{"compound": "ordered Mg0.5Cd0.5BeS2", "space_group": "P2_1", "method": "r2SCAN", "cell volume per atom [Å³ per atom]": 19}
{"compound": "zircon-type bismuth vanadate", "method": "r2SCANh", "cell volume per atom [Å³ per atom]": 14, "experiment": "volume = 14.63 Å³/atom (diffraction)"}
{"compound": "NaAg2Te2", "space_group": "P-3m1", "method": "r2SCAN", "cell volume per atom [Å³ per atom]": 27}
{"compound": "ordered HfGe0.4Si0.6O4", "space_group": "I-4", "method": "r2SCAN", "cell volume per atom [Å³ per atom]": 11}
{"compound": "TlCu3Te3", "space_group": "Cmcm", "method": "r2SCAN", "cell volume per atom [Å³ per atom]": 27}
{"compound": "ordered BaSrMg0.5Cd0.5MoO6", "space_group": "R-3", "method": "r2SCAN+rVV10", "cell volume per atom [Å³ per atom]": 13}
{"compound": "NdOsGeSi2", "space_group": "I4mm", "method": "r2SCAN", "cell volume per atom [Å³ per atom]": 18}
{"compound": "HgBeO2", "space_group": "P-1", "method": "r2SCAN+rVV10", "cell volume per atom [Å³ per atom]": 13}
{"compound": "W26Cu", "space_group": "Im-3m", "system": "spin polarization neglected", "method": "r2SCAN", "cell volume per atom [Å³ per atom]": 16}
{"compound": "NbPt5Si2", "space_group": "P4/mcc", "method": "r2SCAN+rVV10", "cell volume per atom [Å³ per atom]": 15}
{"compound": "TaFe2Co3Sb3", "space_group": "Imm2", "method": "r2SCAN", "cell volume per atom [Å³ per atom]": 17}
{"compound": "Sc4Ta2C5", "space_group": "P-3m1", "method": "r2SCAN", "cell volume per atom [Å³ per atom]": 13}
{"compound": "Ba5Sb4Te3", "space_group": "P-3m1", "method": "r2SCAN+rVV10", "cell volume per atom [Å³ per atom]": 40}
{"compound": "Ca6VMo5O24", "space_group": "P-1", "method": "r2SCAN+U", "cell volume per atom [Å³ per atom]": 13}
{"compound": "Sc4Se3SCl4", "space_group": "P2_1/m", "method": "r2SCAN+D4", "cell volume per atom [Å³ per atom]": 25}
{"compound": "RbTa8C4Se8", "space_group": "P-3m1", "method": "r2SCAN", "cell volume per atom [Å³ per atom]": 22}
{"compound": "SnPO4", "space_group": "C2", "method": "r2SCAN", "cell volume per atom [Å³ per atom]": 14}
{"compound": "SrPrInS4", "space_group": "Pnma", "method": "r2SCAN+rVV10", "cell volume per atom [Å³ per atom]": 24}
{"compound": "copper molybdate", "space_group": "Imma", "method": "r2SCAN+U+rVV10", "cell volume per atom [Å³ per atom]": 13, "experiment": "CuMoO4 (P-1): volume = 11.13 Å³/atom (diffraction)"}
{"compound": "LiSn4Se8", "space_group": "R3m", "method": "r2SCAN", "cell volume per atom [Å³ per atom]": 26}
{"compound": "Na4Ag2MnCl8", "space_group": "C2/m", "method": "r2SCAN+rVV10", "cell volume per atom [Å³ per atom]": 22}
{"compound": "CaMgBiI", "space_group": "R-3m", "method": "r2SCAN+rVV10", "cell volume per atom [Å³ per atom]": 34}
{"compound": "Sc4C2SbHF", "space_group": "R3m", "method": "r2SCAN", "cell volume per atom [Å³ per atom]": 14}
{"compound": "NdCo2Al", "space_group": "C2/m", "method": "r2SCAN", "cell volume per atom [Å³ per atom]": 17}
{"compound": "Mn4Al4Ge", "space_group": "P4/nmm", "method": "r2SCAN", "cell volume per atom [Å³ per atom]": 14}
{"compound": "LiRuAl2", "space_group": "Fm-3m", "method": "PBEsol", "cell volume per atom [Å³ per atom]": 13}
{"compound": "TiTa2C3", "space_group": "I4/mmm", "method": "r2SCAN", "cell volume per atom [Å³ per atom]": 11}
{"compound": "ordered ZnTe0.8S0.2", "space_group": "Imm2", "method": "r2SCAN+rVV10", "cell volume per atom [Å³ per atom]": 26}
{"compound": "Sr2LaIn4B4N4", "space_group": "P-6m2", "method": "r2SCAN", "cell volume per atom [Å³ per atom]": 20}
{"compound": "PbUO4", "space_group": "Pbcm", "method": "r2SCAN", "cell volume per atom [Å³ per atom]": 15}
{"compound": "Ba6Si2O", "space_group": "P21/c", "method": "r2SCAN", "cell volume per atom [Å³ per atom]": 38}
{"compound": "ScTi2VO6", "space_group": "R3", "method": "r2SCAN", "cell volume per atom [Å³ per atom]": 11}